Calculated properties

crystal & symmetry & system & observed & theory & remark & result \\
\hline
NbO5Ta & Pm & +2% axial strain in the [001] direction & - & PET-OMat-S (machine-learned potential) & - & E_strain 0.363 meV/atom; uniaxial stress σ (positive in tension) 1.044 GPa \\
As2OTe2 & P4/nmm & - & - & LDA (VWN) & doubtful & N(E) within ~0.2 eV of EF 0.152 states/eV per atom \\
CoMnNi3Pd3 & P-4m2 & under biaxial strain of -3% in the (001) plane & - & CHGNet 0.3.0 (machine-learned potential) & - & V/N 12.7 Å3/atom \\
dicopper sulfide & Pn-3m & - & Cu2S (chalcocite, orthorhombic): band gap 1.2 eV (direct) & HSE & - & calculated E_gap 2.10 eV \\
O6Pb2SnZr & Fm-3m & - & - & GGA-PBEsol & - & density 8.634 g cm⁻³; avg. NN distance rNN 2.217 angstrom; unit-cell parameter a 8.214 angstrom; average distance from the Sn site to its 6 nearest neighbors 2.042 angstrom \\
rock-salt stannous selenide & - & under biaxial strain of -0.75% in the (001) plane & unstrained SnSe (Fm-3m): volume 27.27 Å³/atom (diffraction) & rev-vdW-DF2 & - & V/N 27.0 Å3/atom \\
cubic cesium thallium trichloride & Fm-3m & - & - & LDA & - & V/N 31.6 Å3/atom \\
HfN5Zr4 & Immm & - & - & MACE-MPA-0 (machine-learned potential) & - & ΔHf -1.76 eV per atom \\
CuGaO8W2 & P2 & -3.6% axial strain in the [001] direction & - & PBE0 & - & calculated direct gap Eg,dir 2.388 eV \\
w-aluminium nitride & - & under biaxial strain of -1.6% in the (10-10) plane & unstrained AlN (P63mc): volume 10.43 Å³/atom (diffraction) & GGA-PBEsol & - & V/N 10.2 Å3/atom \\
Bi2Se2Te & - & freestanding sheet & - & HSEsol & - & calculated E_gap 1.60 eV \\
mercury(II) telluride & F-43m & - & volume 33.50 Å³/atom (diffraction) & rSCAN & - & V/N 35.7 Å3/atom \\
BiO6Sr2Ti & P4/mmm & - & - & GGA-PBE & - & V/N 14.5 Å3/atom \\
SSe2Sn3 & Immm & - & - & PET-MAD-S 1.6 (machine-learned potential) & - & Voigt–Reuss–Hill shear modulus 15.89 GPa; Young's modulus E in the Hill approximation 43.20 GPa; Hill-averaged Poisson ratio 0.359; aggregate compressional wave velocity VP 3.566 km s⁻¹; polycrystalline shear wave velocity 1.670 km s⁻¹; elastic-constant Debye temperature TD 187.7 K \\
LaNbO6Sr2 & Pmm2 & - & - & MACE-MPA-0 (machine-learned potential) & - & V/N 18.0 Å3/atom \\
C2La3Sc3Tl2 & P-4m2 & - & - & GGA-PBEsol & - & unit-cell parameter a 4.803 angstrom; c-axis lattice parameter 9.817 angstrom; density 7.218 g cm⁻³; avg. NN distance rNN 2.555 angstrom; shortest Tl–neighbor distance in the first coordination shell 3.238 angstrom; longest Tl–neighbour distance in the first coordination sphere 3.640 angstrom \\
AsPdPtSb & P3m1 & - & - & GGA-PBEsol & - & density 10.94 g cm⁻³; avg. NN distance rNN 2.657 angstrom; unit-cell parameter a 3.980 angstrom; c-axis lattice parameter 5.514 angstrom; average distance from the As site to its 6 nearest neighbors 2.663 angstrom \\
sinoite (disilicon dinitride oxide) & - & +2% uniaxial deformation along [100], cell otherwise fixed & - & LDA & - & electron effective mass m* 0.63 m0 \\
AlGaO3 & R-3 & +3% biaxial (0001) strain at constant perpendicular cell length & - & GGA-PBEsol & - & orientationally averaged effective hole mass (harmonic average) 1.549 m0; average in-plane normal stress (+ tensile, − compressive) 15.43 GPa \\
BiKLaO6Ta & P4mm & - & - & HSEsol & - & calculated E_gap 2.80 eV \\
AsGa2P & Ima2 & - & - & GFN1-xTB (tight binding) & - & V/N 23.2 Å3/atom \\
GeHfTe4 & Cmc21 & - & - & SevenNet-l3i5 (machine-learned potential) & - & ΔHf -0.48 eV per atom \\
Cl3I3Rb2Sn2 & Pmmm & external pressure of 1 GPa & - & GGA-PBEsol & - & V/N 38.3 Å3/atom \\
AlAsPTl & P3m1 & - & - & GGA-PBEsol & - & softest optical mode frequency at q = 0 (negative if unstable) 49.42 cm^-1 \\
CoFeNi5Pt & P4/mmm & - & - & PET-OMat-S (machine-learned potential) & - & elastic stiffness constant C44 127.1 GPa \\
rock-salt BaSe & Fm-3m & +2.4% uniaxial strain along [111] & - & GGA-PBEsol & - & electron effective mass m* 0.40 m0 \\
tin(II) sulfate & Pnma & - & - & HSE06@PBE & - & calculated direct gap Eg,dir 5.364 eV \\
ScPb2TaO6 & Pmm2 & Pmm2 order with 67% unlike pairs & - & GGA-PBEsol & doubtful & orientationally averaged effective hole mass (harmonic average) 0.691 m0 \\
3R-MoSSe & - & - & MoSSe (P3m1): optical gap 1.78 eV (film, 1 layer, 0 K, photoluminescence of the neutral exciton) & rev-vdW-DF2 & - & calculated E_gap 0.78 eV \\
Ba2ClCuO2 & R-3m & under biaxial strain of +2% in the (0001) plane & - & GGA-PBEsol & without LO-TO splitting & highest phonon wavenumber at q = 0 (without LO–TO splitting) 645 cm^-1 \\
GeSn & P2/c & - & - & GGA-PBEsol & doubtful & avg. Fermi velocity vF 10.08 10⁵ m/s \\
CoGe4Ni2Ru & Pm & +2.4% axial strain in the [010] direction & - & LDA & - & N(E) within ~0.2 eV of EF 0.371 states/eV per atom \\